DFT results

ordered Sn0.5Si0.5C in P3m1, trigonal, at the lattice parameters of PbSiC2 by DFT (PBEsol) -> CBM effective mass 0.33 m_e
CaFeP in P-6m2 by DFT (PBE) -> heat of formation -0.61 eV atom⁻¹
alpha-Si3N4, under biaxial strain of +1% in the (0001) plane by GFN1-xTB (tight binding) -> ΔE vs. the undeformed cell 2.474 meV/atom, mean in-plane normal stress in the tension-positive convention 3.489 GPa
KYF4 in R-3m by DFT (PBE) -> heat of formation -3.71 eV atom⁻¹
intermetallic NbW in Cmmm, orthorhombic by r2SCAN meta-GGA -> lowest Γ-point phonon frequency excluding acoustic modes (imaginary reported as negative) 168.9 1/cm
EuZn2PAs in P3m1, trigonal by SevenNet-0 (machine-learned potential) -> lowest Γ-point phonon frequency excluding acoustic modes (imaginary reported as negative) 65.97 1/cm
Pt5RuGe2Si in Pm, monoclinic, under biaxial strain of -2% in the (100) plane by DFT (PBEsol) -> DOS within ~0.2 eV of EF 0.570 states/eV per atom
intermetallic Au3In in P-3m1, trigonal by r2SCAN meta-GGA (remark: doubtful) -> average Fermi velocity 8.724 10⁵ m/s
Zn4SeS3 in P-43m by DFT (PBEsol) -> εs 9.3
RuB2 in Pmmn, +1.6% biaxial strain in the (001) plane by r2SCAN meta-GGA (remark: without LO-TO splitting) -> highest optical phonon frequency at Γ 774 1/cm
Sr2RuFeO6 (strontium ruthenium iron oxide) in Fm-3m, cubic by DFT (PBEsol) (remark: doubtful) -> bulk modulus B 125 GPa
ordered InP0.5As0.25Sb0.25 in Pmm2, orthorhombic, uniaxial strain ε = +1.5% along [010] by PBE+D4 -> ΔE vs. the undeformed cell 1.168 meV/atom, σ_uniaxial (tensile > 0) 0.932 GPa
ordered Cd0.8Zn0.2Se in Imm2, orthorhombic by r2SCAN meta-GGA -> CBM effective mass 0.10 m_e
ordered ZnTe0.75Se0.25 in P-43m, cubic by Stillinger-Weber (force field) -> bulk modulus B 64 GPa
TaWMo2Se8 (tantalum tungsten molybdenum selenide) in Pmm2, orthorhombic, under biaxial strain of +2.4% in the (010) plane by optB88-vdW -> theoretical bandgap energy 0.00 eV
intermetallic CoCuAl2 in P4/mmm, tetragonal, uniaxial strain ε = +3% along [001] by MACE-MPA-0 (machine-learned potential) -> cell volume per atom 12.4 Å³/atom
ordered Sc0.6In0.2Al0.2N in Imm2, orthorhombic by r2SCAN+rVV10 -> theoretical bandgap energy 1.48 eV
2H-GaSb by SCAN -> theoretical bandgap energy 0.00 eV [measured: GaSb (P63mc): band gap = 0.84 eV (nanostructure, monochromated valence EELS onset)]
β-Zr2N2S, under +0.75% shear between [1-100] and [11-20] by PET-MAD-S 1.6 (machine-learned potential) -> ΔE vs. the undeformed cell 0.096 meV/atom, shearing stress 0.320 GPa
La4B2N5 in C2/m by r2SCAN+D4 -> DOS within ~0.4 eV of EF 0.111 states/eV per atom
ordered PbZr0.5Ti0.5O3 in P4mm, tetragonal, at p = 2.5 GPa by DFT (PBE) -> theoretical direct band gap 2.053 eV
SiC in P6_3/mmc, hexagonal by r2SCAN meta-GGA (remark: doubtful: it includes the strain energy of another functional's geometry) -> energy difference ΔE with respect to the R3m phase 862.0 meV/atom
ordered Sn0.25Ge0.25Si0.5O2 in Imm2, orthorhombic, at p = 10 GPa by DFT (PBE) -> theoretical bandgap energy 3.04 eV
AuGaSTe in R3m, at 1.5 GPa by PBE+D3(BJ) -> DOS within ~0.2 eV of EF 0.114 states/eV per atom